## monoclinic NiPO₃ [#12], two-dimensional crystal, 1-layer
rev-vdW-DF2 results
remark: not the ground state
max. atomic spin moment ms: 1.547 Bohr magnetons

## rhombohedral NiTiCl₆ [#146], two-dimensional crystal, 1-layer
PBEsol results
max. atomic spin moment ms: 1.389 Bohr magnetons

## orthorhombic Cu₂FeGeS₄ [#42]
PBEsol results
max. atomic spin moment ms: 3.326 Bohr magnetons
lab value: Cu2FeGeS4 (I-42m): ordered moment 3.5 μB (for Fe, give or take 0.3, at 4.2 K, by neutron diffraction, on a powder)

## cubic CsTlAgTiF₆ [#216]
LDA results
max. atomic spin moment ms: 0.555 Bohr magnetons

## Li2VAlO4 [Pmmn], (100) surface, 8.1 Å film
r2SCAN+D3(BJ) results
max. atomic spin moment ms: 1.447 Bohr magnetons

## cubic V₄GaS₈ [#216], (0 0 1) surface, 4.8 Å thick
r2SCAN results
max. atomic spin moment ms: 1.285 Bohr magnetons

## rhombohedral InAlS₃ [#148], neutral v_In center, simulation box of 30 atoms
PBE results
max. atomic spin moment ms: 0.336 Bohr magnetons

## rhombohedral BiFeO₃
PBE results
max. atomic spin moment ms: 3.522 Bohr magnetons
lab value: ordered moment 3.8 μB (for Fe, approximate)

## triclinic MnSb₂F₁₂ [#2]
LAK results
max. atomic spin moment ms: 4.623 Bohr magnetons

## rhombohedral ZnNi₃O₄ [#166]
HSEsol results
max. atomic spin moment ms: 1.663 Bohr magnetons

## monoclinic MgVF₅ [#15]
r2SCAN results
max. atomic spin moment ms: 1.872 Bohr magnetons

## orthorhombic MgNiF₄ [#65]
PBEsol results
max. atomic spin moment ms: 1.722 Bohr magnetons

## ordered BiSbSe₀.₅Te₂.₅, neutral v_Te center (site 3 of 5) in a sheet, simulation box of 20 atoms
HSE06 results
max. atomic spin moment ms: 0.000 Bohr magnetons

## MgFeF4, (100) film, about 10 Å thick ({110} on the underlying tetragonal axes), with H for the outermost F
r2SCAN results
max. atomic spin moment ms: 3.509 Bohr magnetons

## cubic ordered EuSe₀.₂₅S₀.₇₅ [#221]
PBE results
max. atomic spin moment ms: 7.054 Bohr magnetons

## CuAl₂O₄ spinel
PBE+D3(BJ) results
max. atomic spin moment ms: 0.621 Bohr magnetons

## tetragonal K₂MnV₂O₇ [#113]
PBEsol results
max. atomic spin moment ms: 4.167 Bohr magnetons

## rhombohedral ReAg₂Cl₆ [#148]
SCAN results
max. atomic spin moment ms: 2.375 Bohr magnetons

## tetragonal Na₅NiSO₂ [#123]
vdW-DF-C09 results
max. atomic spin moment ms: 0.763 Bohr magnetons

## EuMnCoAs2 [I-4m2]
PBEsol results
max. atomic spin moment ms: 6.670 Bohr magnetons

## monoclinic AgCrP₂Se₆ [#5], two-dimensional crystal, 1-layer
rev-vdW-DF2 results
max. atomic spin moment ms: 2.859 Bohr magnetons

## rhombohedral MnS [#166]
RPBE results
max. atomic spin moment ms: 3.997 Bohr magnetons
lab value: MnS (α, Fm-3m): ordered moment 5 μB (for Mn, low temperature, neutron diffraction)

## calcite-type NiCO₃
r2SCAN results
max. atomic spin moment ms: 1.717 Bohr magnetons
lab value: ordered moment 1.9 μB (for Ni, at 4.5 K, by neutron diffraction, on a powder)

## trigonal Li₂MnN₂ [#164]
PBEsol results
max. atomic spin moment ms: 2.491 Bohr magnetons

## Sc3InAl2N6 [P3m1], neutral Sc vacancy (site 3 of 3), 48-atom cell
PBEsol results
max. atomic spin moment ms: 0.202 Bohr magnetons

## trigonal LiCrPBr [#156], (112̄0) surface, 3.5 Å thick
PBE results
max. atomic spin moment ms: 3.475 Bohr magnetons

## orthorhombic InCrO₂Cl₂ [#25]
LDA results
max. atomic spin moment ms: 3.086 Bohr magnetons

## cubic elpasolite Rb₂KCrF₆, (1 1 0) surface, 6.3 Å thick
PW91 results
max. atomic spin moment ms: 2.767 Bohr magnetons

## rhombohedral MnCoSn₂O₆ [#146]
rSCAN results
remark: not the ground state
max. atomic spin moment ms: 4.500 Bohr magnetons

## rhombohedral ordered In₀.₅Ga₀.₅Se [#160], Co_In center, 1 out of 7
LDA results
max. atomic spin moment ms: 1.749 Bohr magnetons

## trigonal GeBi₂Sb₂Te₇ [#156], neutral v_Bi center (site 1 of 2), simulation box of 48 atoms
r2SCAN+rVV10 results
max. atomic spin moment ms: 0.120 Bohr magnetons

## rhombohedral Cr₂Se₂Te [#160]
TPSS results
max. atomic spin moment ms: 3.080 Bohr magnetons